- La2NiCdO6 in R-3: HSE06 hybrid DFT calculated direct band gap 2.760 eV
- Hf2Co6B in Fm-3m: vdW-DF2 net magnetic moment μ 0.30 μB/atom
- Fe2YO in Imma, -0.5% uniaxial strain parallel to [010]: DFT (PBEsol) calculated bandgap energy 0.00 eV
- IrPtCo6Si4 in Pm: DFT (PBEsol) a 5.129 Å, cell parameter along the b axis 3.732 Å, c lattice constant 7.073 Å, volumetric mass density 10.46 g/cm^3, mean distance to the closest neighbouring atom 2.293 Å, β (conventional cell) 90.31 °
- Pd3In in Pm-3m: DFT (PBEsol) density of states within about 0.2 eV of the Fermi energy 0.826 states/eV per atom, average Fermi velocity 3.512 10⁵ m/s, G_Hill 48.66 GPa, VRH-averaged elastic modulus E 133.5 GPa, second-order elastic constant C11 205.4 GPa, second-order elastic constant C12 156.8 GPa
- ordered Ga0.5Al1.5NP in P3m1, (11-20) biaxial strain, ε_∥ = +1.5%, ε_⊥ = 0: DFT (PBEsol) E(ε) − E(0) 5.858 meV per atom, ⟨σ_∥⟩ (tension positive) 4.035 GPa
- KBaAs in F-43m: DFT (PBEsol) (remark: doubtful) ε_∞ (isotropic average) 6.320, long-wavelength index of refraction (isotropic average) 2.514
- Hf4N3 in C2/m: r2SCAN+D3(BJ)-ATM density of states within about 0.2 eV of the Fermi energy 0.342 states/eV per atom
- C3H5N9 in P-1: rVV10 effective mass of electrons 2.42 m_0
- tantalum pentoxide in C2/m, +2.4% uniaxial strain parallel to [001]: PET-OMat-S (machine-learned potential) volume 18.9 A^3/atom; vs measured: unstrained Ta2O5 (Pmmm): volume 12.73 Å³/atom (diffraction)
- C10H6Cl2N2S2 in P-1, under 1 GPa pressure: r2SCAN+rVV10 calculated direct band gap 2.535 eV
- Zr5TaRu8Ga2 in P2/m, ε_biax = +2.4% in the (100) plane: r2SCAN+SOC density of states within about 0.4 eV of the Fermi energy 0.302 states/eV per atom
- V3Te2Se4 in Cm, +1% uniaxial strain along [010]: r2SCAN+D3(BJ) density of states within about 0.2 eV of the Fermi energy 0.479 states/eV per atom, E(ε) − E(0) 0.497 meV per atom, longitudinal stress in uniaxial tension (+) or compression (−) 1.039 GPa
- Hf2ZrTiO8 in C2/m, +1.5% biaxial strain in the (001) plane: GAM hole effective mass (harmonic mean over directions) 2.314 m_0
- C8H6Te2 in P2_1/c: PBEsol+D3(BJ) calculated bandgap energy 2.17 eV
- Hf3Zr3PtPd in R3: PET-OMat-S (machine-learned potential) second-order elastic constant C44 49.47 GPa, Poisson's ratio (Hill) 0.385, isotropic aggregate V_P 3.757 km/s, aggregate shear-wave velocity V_S 1.627 km/s, Debye temperature from elastic constants 201.1 K
- Co3Cu in P-6m2: DFT (PBEsol) net magnetic moment μ 1.16 μB/atom
- Co4Cu5Ni in P2/m: DFT (PBEsol) formation energy per atom 0.16 eV per atom
- MnGa4 in Im-3m, +2% biaxial strain in the (110) plane: HSE06 hybrid DFT (remark: not the ground state) density of states within about 0.2 eV of the Fermi energy 0.271 states/eV per atom, spin polarization near E_F 45.60 %, max. atomic spin moment m_s 1.759 μB; vs measured: MnGa4 (Im-3m): ordered moment 0.8 μB (for Mn, at 1.5 K, by neutron powder diffraction, on a polycrystal)
- In3Al2N2P3 in R3m, ε_biax = -2% in the (0001) plane: DFT (PBEsol) calculated bandgap energy 0.00 eV
- Li2SnTe3 in Imm2: DFT-LDA formation energy per atom -0.53 eV per atom
- Mg2Sc6O in Fm-3m, ε_biax = -1.2% in the (001) plane: BEEF-vdW volume 20.7 A^3/atom
- ordered Mg0.2Cd0.6Zn0.2S0.6Se0.4 in Cm, Cm-ordered, unlike-pair fraction 37%: DFT (PBEsol) (remark: doubtful: it relaxed to a cell whose proportions differ from the given one's by over 8%) volume 24.4 A^3/atom
- Ti2Cr6C4AsP3 in Cm: HSE06 hybrid DFT density of states within about 0.4 eV of the Fermi energy 0.302 states/eV per atom, spin polarization near E_F -1.76 %, max. atomic spin moment m_s 2.638 μB
- Ag2BiGaSe4 in C2/m: rMS-RPBEl density of states within about 0.2 eV of the Fermi energy 0.170 states/eV per atom
- FeCo3Pt4Ni6 in Pm: r2SCAN meta-GGA formation energy per atom -0.01 eV per atom
- PtNi4 in I4/mmm: HSE12s density of states within about 0.2 eV of the Fermi energy 0.392 states/eV per atom, spin polarization near E_F -46.84 %, max. atomic spin moment m_s 1.291 μB
- CaLaAgS2Se in Cmcm, lattice fixed to that of PbLaAgS2Se: evGW@r2SCAN calculated bandgap energy 3.45 eV
- β-gallium selenide, +1% uniaxial strain parallel to [11-20]: HSE06+D3 calculated direct band gap 1.840 eV, E(ε) − E(0) 1.099 meV per atom, longitudinal stress in uniaxial tension (+) or compression (−) 0.898 GPa; vs measured: unstrained GaSe (P63/mmc): smallest direct gap 1.97 eV (powder, diffuse reflectance)
- Ge3H10Cl2N2O4 in P-1: HSE06+D3(BJ) calculated direct band gap 5.752 eV
- Cu6Sn in R-3m: r2SCAN meta-GGA a 4.159 Å, c lattice constant 18.18 Å, volumetric mass density 9.144 g/cm^3, mean distance to the closest neighbouring atom 2.458 Å, minimum distance from Sn to its nearest neighbors 2.607 Å, maximum distance from Sn to its first-shell neighbors 2.627 Å
- MnIr2Al3 in P4/mmm, ε_biax = -3.6% in the (110) plane: PBEsol+SOC density of states within about 0.2 eV of the Fermi energy 0.420 states/eV per atom, max. atomic spin moment m_s 1.417 μB, largest absolute orbital contribution to an atom's magnetic moment 0.014 μB